Calculated properties

Ni2CaSrC2 (space group Fmmm) by PBEsol -> speed of sound (longitudinal, polycrystalline) 5.779 km/s, transverse sound velocity v_t of the polycrystalline aggregate 3.017 km/s, Debye temperature Θ_D from the average sound velocity 395.5 K
PbIn2CdCl6 (space group R3) by PBEsol -> Debye temperature Θ_D from the average sound velocity 126.5 K
V2CSn MAX phase by PBEsol (remark: without LO-TO splitting) -> ω_max(Γ) 692 cm⁻¹
Si3Ge2Sn (space group P3m1), ε_[0001] = -2.4%, uniaxial by r²SCAN -> strain energy E_s 6.816 meV atom⁻¹, σ_uniaxial (tensile > 0) -3.878 GPa
CaBaOSe (space group P6_3mc) by r²SCAN -> atomic volume 28 A^3/atom
WPdCo (space group Cmcm) by PET-OMat-S (machine-learned potential) -> Hill-averaged shear modulus G_H 99.45 GPa, Hill Young's modulus E_H 262.8 GPa, Poisson's ratio ν_H in the Hill approximation 0.321, speed of sound (longitudinal, polycrystalline) 5.172 km/s, transverse sound velocity v_t of the polycrystalline aggregate 2.653 km/s, Debye temperature Θ_D from the average sound velocity 369.9 K
NbMo2Si6 (space group C222), +2% biaxial strain in the (001) plane, other dimensions held by PBEsol (remark: without LO-TO splitting) -> ω_max(Γ) 410 cm⁻¹
NbScO4 (space group P2_1/c) by PBEsol (remark: without LO-TO splitting) -> ω_max(Γ) 822 cm⁻¹
ZnCu2Hf3 (space group P4/mmm) by PBEsol -> atomic volume 17 A^3/atom
Ti2As (space group P4/nmm) by optB86b-vdW -> D(E) averaged from about 0.2 eV below to about 0.2 eV above E_F 0.742 states/eV per atom
CaNb2O5 (space group Pmmn) by SOGGA (remark: doubtful: it includes the strain energy of another functional's geometry) -> ΔE_f -2.7 eV/atom
Ga2Ba3O6 (space group I4/mmm) by PET-MAD-S 1.6 (machine-learned potential) -> lowest zone-center optical phonon frequency (negative if imaginary) 68.27 cm⁻¹
SrP (space group P-62m) by r²SCAN -> crystal density 3.456 g/cc, nearest-neighbor distance averaged over all atoms 2.686 angstrom, a-axis lattice constant 8.076 angstrom, c lattice constant 6.052 angstrom, mean Sr-site bond distance (CN = 6) 3.117 angstrom; vs measured: a = 8.04, c = 6.031 Å (diffraction)
Pt3TiSc2 (space group Immm) by r²SCAN (remark: without LO-TO splitting) -> ω_max(Γ) 270 cm⁻¹
Sc2SiTe (space group R3m) by LDA -> D(E) averaged from about 0.2 eV below to about 0.2 eV above E_F 0.339 states/eV per atom, average electron speed at the Fermi level 4.204 10⁵ m/s
Zn5SSe4 (space group I-4) by PBEsol+D3(BJ) -> direction-averaged hole mass m_h (harmonic mean) 0.241 m_0